[SevenNet-0 (machine-learned potential)] rocksalt sodium bromide [Fm-3m], ε_[001] = +1%, uniaxial: mean atomic volume = 27.6 Å³/atom; vs lab value: unstrained NaBr (Fm-3m): volume = 26.64 Å³/atom (diffraction)
[DFT-PBEsol] Al3AgNi [P3m1]: formation energy = -0.33 eV per atom
[r²SCAN+rVV10] ZnPbSe2 [P-6m2] (remark: doubtful): electron effective mass = 0.18 m0
[DFT-PBEsol] Cu [Fm-3m]: density of states at the Fermi energy = 0.297 states/eV per atom, average v_F = 11.01 10⁵ m/s, polycrystalline shear modulus in the Voigt-Reuss-Hill approximation = 58.83 GPa, VRH Young's modulus = 157.8 GPa, elastic modulus C11 = 205.6 GPa, elastic modulus C12 = 145.6 GPa; vs lab value: shear modulus = 46.4 GPa (fcc), Young's modulus = 117 GPa (hard temper), C11 = 168 GPa (fcc, single crystal), C12 = 121.4 GPa (fcc)